First-principles data

monoclinic BiSb3SeTe5 (Cm)
functional: HSEsol
computed largest spacing between adjacent energy levels near the Fermi level: 0.386 eV
computed E_gap (HOMO-LUMO): 0.386 eV

tetradymite-type Sb2SeTe2
functional: PBE0
remark: doubtful: the step to a band edge, which was taken from another method's bands, may not hold here
computed largest spacing between adjacent energy levels near the Fermi level: 0.862 eV
computed E_gap (HOMO-LUMO): 0.862 eV
observed: band gap 0.34 eV (296 K, optical transmission)